Sn4C5 (C2/m), on the lattice of Sn4N5
functional: HSE06
calculated band gap: 0.0 eV

Cu2InGaO4 (#166)
functional: r2SCAN+D3(BJ)-ATM
E_f: -1.4 eV per atom

RuMn2Al3 (P4/mmm)
functional: PBEsol
mean density of states in a window of roughly ±0.2 eV centred on E_F: 0.742 states/eV per atom
spin polarization near the Fermi level: -62.91 %
largest local spin magnetic moment μ_spin: 2.061 Bohr magnetons

CaLaScCu6 (#191)
functional: PET-OMat-S (machine-learned potential)
remark: without LO-TO splitting
top zone-centre optical mode: 245 cm^-1

Ga2AlB2P5 (#160), +2% uniaxial deformation along [0001], cell otherwise fixed
functional: r2SCAN
electron effective mass m*: 0.37 m_e

Ru2RhNi2Ga5 (R-3m)
functional: r2SCAN-L
mean density of states in a window of roughly ±0.2 eV centred on E_F: 0.417 states/eV per atom

Sc3Zr3MnSb2 (#189), P = 1 GPa
functional: vdW-DF2
remark: doubtful: the result may owe much to the strain of another method's geometry
magnetization M: 0.0 μB/atom

LaPt2Ge2 (#139)
functional: PBEsol
E_f: -0.9 eV per atom

Ta2SnO6 (#12)
functional: MACE-MPA-0 (machine-learned potential)
E_f: -2.6 eV per atom

Ni7Ge3Si (#187)
functional: SevenNet-l3i5 (machine-learned potential)
B_0: 182 GPa

GeO2 (C2/m), +0.5% uniaxial strain along [001]
functional: SevenNet-0 (machine-learned potential)
average volume per atom: 22 Å^3/atom
experiment: unstrained GeO2 (P42/mnm): volume 9.23 Å³/atom (diffraction)

LiCoSe2 (R-3m)
functional: HSE06
calculated band gap: 1.2 eV

3R-TaSe2, P = 2 GPa
functional: HSE06+D3(BJ)
mean density of states in a window of roughly ±0.2 eV centred on E_F: 0.597 states/eV per atom
mean Fermi velocity ⟨v_F⟩: 3.678 10⁵ m/s

BiNS2F6 (#65), under +0.75% shear between [100] and [010]
functional: G0W0+BSE
ground-state direct-exciton binding energy: 3.057 eV
photon energy of the first optically allowed exciton resonance: 4.534 eV

Sr4In3Al (Pmm2), +3.6% shear strain between [100] and [001]
functional: r2SCAN
mean density of states in a window of roughly ±0.2 eV centred on E_F: 0.521 states/eV per atom
E(ε) − E(0): 1.691 meV/atom
τ: 0.448 GPa

WC-type ZrTe
functional: LDA
mean density of states in a window of roughly ±0.2 eV centred on E_F: 0.159 states/eV per atom
mean Fermi velocity ⟨v_F⟩: 2.992 10⁵ m/s

SrRhIrGe2 (#119), (110)-plane biaxial strain: +1.5%
functional: PBEsol
average volume per atom: 19 Å^3/atom

Pb3Mg3SSe5 (#156)
functional: revPBE0
calculated band gap: 1.6 eV

Lu6Ga2N (Fm-3m)
functional: MACE-MPA-0 (machine-learned potential)
aggregate compressional wave velocity V_P: 3.208 km/s
polycrystalline transverse sound velocity: 1.805 km/s
elastic Debye temperature θ_D: 213.3 K

SrAu3Ni2 (P6/mmm)
functional: HSE06
calculated band gap: 0.0 eV

Mn3GaVSe8 (#160), (0001)-plane biaxial strain: +1%
functional: PBEsol
remark: doubtful
magnetization M: 0.5 μB/atom

As2S2Se (R3m)
functional: v2-sregTM
direction-averaged hole mass m_h (harmonic mean): 0.485 m_e

MgGeP2 (I-42d)
functional: r2SCAN
E_f: -0.4 eV per atom

CdHgZn4S6 (#156)
functional: MACE-MPA-0+D3(BJ) (machine-learned potential)
VRH shear modulus G: 20.80 GPa
Hill Young's modulus E_H: 56.65 GPa
c11: 97.26 GPa
c12: 55.11 GPa
c13: 45.47 GPa
c33: 131.7 GPa

PdAu3Sn6 (P3m1), -2.4% biaxial strain in the (0001) plane
functional: PBEsol
average volume per atom: 23 Å^3/atom

BaRu2Ge2 (#70)
functional: r2SCAN
mean density of states in a window of roughly ±0.2 eV centred on E_F: 0.269 states/eV per atom

Co2NiCu (#11), under uniaxial strain of -1.5% in the [100] direction
functional: PBEsol
magnetization M: 0.9 μB/atom

L12 Ni3In
functional: TPSS
magnetization M: 0.2 μB/atom

Ca2RuAgO6 (#146)
functional: HSE06
magnetization M: 0.1 μB/atom

Be5Fe (#216), under uniaxial strain of -3% in the [001] direction
functional: PBEsol+DMFT
calculated band gap: 0.0 eV

ScGe2 (#63), under +3.38% shear between [100] and [001]
functional: r2SCAN
calculated band gap: 0.0 eV
experiment: unstrained ScGe2 (Cmcm): band gap 0 eV (a metal, no gap)

Lu3BiO6 (#148)
functional: r2SCAN
remark: doubtful
direction-averaged hole mass m_h (harmonic mean): 2.198 m_e